Computed values

HfMn2 (P63/mmc) (+2% biaxial strain in the (11-20) plane, other dimensions held) was studied in LAK, where its density of states within about 0.4 eV of the Fermi level equals 1.131 states/eV per atom.
Ca₂ZnO₃ (Immm, #71) (+3.6% biaxial strain parallel to (001)) was studied in DFT-PBEsol, where its volume equals 13.0 Å³ per atom.
Within DFT-PBE, SrCoAl4 (Cmcm) is found to have a calculated gap between filled and empty bands at the mesh's k-points, which can be wider than the band gap (0 if under 0.1 eV) of 0.00 eV.
B20 RuGe (uniaxial strain ∥ [110]: -2%) was studied in HSE06@PBE (remark: doubtful: the gap is so narrow that the bands may be crossed or inverted), where its calculated smallest direct gap equals 0.218 eV. Experimentally, unstrained RuGe (B20 cubic, P213) has a band gap of 0.15 eV (ceramic, electrical resistivity).
A 2D sheet of ordered In₀.₅Ga₀.₅S (in the InGaSe₂ lattice) was studied in DFT-PBE, where its ionization potential equals 6.10 eV.
WMoO₅ (Amm2, #38) was studied in DFT-PBEsol, where its density of states within about 0.4 eV of the Fermi level equals 0.334 states/eV per atom.
Within DFT-PBEsol, Mn₂CoNiP₂ (P2₁/m, #11) is found to have a volume of 10.9 Å³ per atom.
Within PBE0, 2H-copper indium oxide (P6₃/mmc, #194) (-2.4% biaxial strain parallel to (0001)) is found to have a calculated band gap of 2.50 eV.
Within DFT-PBEsol, SnCdSeTe (Cm) (on the lattice of SnGeSeTe) is found to have a mean distance to the nearest neighbour of 2.889 Å and a mean distance from the Cd site to its 6 nearest neighbours of 2.928 Å.
Within r2SCAN+rVV10, NbTiReWS8 (Pmm2) (remark: doubtful: it includes the strain energy of another functional's geometry) is found to have an energy of formation of -1.01 eV per atom.
Within HSE06@PBE, LaLuAl2O6 (R32) is found to have a calculated band gap of 7.34 eV.
HfTi3Si8 (Pmm2) was studied in SCAN (remark: doubtful: it includes the strain energy of another functional's geometry), where its energy of formation equals -0.52 eV per atom.
SnO2 (P-3m1) was studied in GW (G0W0@PBE), where its calculated band gap equals 3.15 eV. In experiments on SnO2 (rutile, P42/mnm), the band gap is 3.5 eV.
3C-silicon carbide was studied in DFT (LDA), where its mean electronic relative permittivity equals 6.971, its long-wavelength refractive index (mean over directions) equals 2.640 and its birefringence (extraordinary less ordinary index) equals 0.000. When it is measured, the electronic permittivity is 6.38 (3C, infrared transmission) and the refractive index is 2.64 (3C, at 620 nm, 293 K). When SiC (phase not stated) is measured, the size of the birefringence is 0.043 (visible).
Nb₃WO₈ (C2/m, #12) was studied in DFT-PBEsol, where its density of states within about 0.4 eV of the Fermi level equals 0.445 states/eV per atom, its shear modulus (Hill average) equals 111.8 GPa, its Young's modulus (Hill average) equals 294.4 GPa, its Poisson's ratio (Hill average) equals 0.316, its longitudinal speed of sound in a polycrystal equals 7.642 km/s and its transverse speed of sound in a polycrystal equals 3.962 km/s.
Within DFT-PBE, LaTiO₃ (lanthanum titanium trioxide) (P3̄m1, #164) (under 2.5 GPa pressure) is found to have a change in volume of -1.934 %.